1. S$_{3}$Sn$_{2}$Te, sulfur-site phosphorus (site 2 of 3) in a sheet, substitution level 1/18: GGA-PBEsol (remark: doubtful) WF 5.3 eV
2. SnTi$_{2}$(001) (space group Cmcm), 6.6 Å thin film: HSE WF 4.3 eV
3. MgNi2Ga (space group P4/mmm), (110) surface, 4.1 Å film: GGA-PBEsol WF 4.3 eV
4. Fe7Si (space group I4/mmm), (100) surface, 5.9 Å film: HISS (remark: doubtful: the cells may be in different spin or electronic states, so their differences needn't come from the stated change) WF 4.6 eV
5. In$_{3}$Ir$_{2}$Mg$_{3}$Pd(10-10) (space group P-62m), 19.9 Å thin film: r²SCAN WF 4.1 eV
6. AuInSb (space group P3m1), (11-20) surface, 12.2 Å film: LDA WF 4.6 eV
7. Ti2ZnO (space group Cmcm), (001) surface, 6.2 Å film: v2-sregTM WF 3.7 eV
8. Al$_{2}$AuCaPt(100) (space group P4/nmm), 8.6 Å thin film: optB88-vdW WF 4.1 eV
9. BaRh$_{2}$Zn$_{2}$(100) (space group I4/mmm), 4.5 Å thin film: GGA-PBEsol WF 3.5 eV
10. Pd$_{12}$W(001) (space group Im-3), 11.0 Å thin film: GGA-PBEsol WF 5.1 eV
11. Pt$_{3}$Ti(100) (space group I4/mmm), 9.7 Å thin film: GGA-PBEsol WF 4.8 eV [measured: Pt3Ti (Pm-3m): work function = 5.02 eV (single crystal, (111) face, ultraviolet photoelectron spectroscopy)]
12. IrNi$_{3}$Se$_{8}$ (space group P-3m1), two-dimensional structure, number of layers: 1: HSE06+D3(BJ) WF 5.7 eV
13. CuSn2 (space group Pnma), (001) surface, 17.6 Å film: SG4 WF 4.3 eV
14. Se$_{4}$Ta$_{2}$Ti(110) (space group C2/m), 13.1 Å thin film: BEEF-vdW WF 4.6 eV
15. tin sesquiselenide(10-11) (space group R-3c), 8.7 Å thin film: r²SCAN WF 5.2 eV
16. Pt$_{4}$Si$_{3}$Sr$_{2}$(100) (space group I-4m2), 6.2 Å thin film: GGA-PBEsol WF 3.9 eV
17. Nb$_{8}$Sn(110) (space group I4/mmm), 13.9 Å thin film: r²SCAN WF 4.5 eV
18. AlFeMnMoV(11-20) (space group R3m), 6.1 Å thin film: HSE WF 4.8 eV
19. Zr3Ti3Ge2Si (space group P-62m), (10-10) surface, 6.1 Å film: HISS WF 3.5 eV
20. Ru3Co3Ni2Al4 (space group P2/m), (100) surface, 6.1 Å film: r²SCAN (remark: doubtful) WF 4.9 eV
21. Hf5CuZn4 (space group P4/mmm), (110) surface, 9.2 Å film: r²SCAN WF 4.3 eV
22. Sc2GeS (space group R-3m), (10-10) surface, 4.3 Å film: GGA-PBEsol WF 3.6 eV
23. Ge$_{2}$Hf$_{2}$NbTa(100) (space group Immm), 7.6 Å thin film: HSE WF 4.1 eV
24. tellurium(001) (space group Pm-3m), 9.5 Å thin film: MVS WF 4.5 eV [measured: Te (P3121): work function = 4.73 eV (approximate, photoelectric threshold)]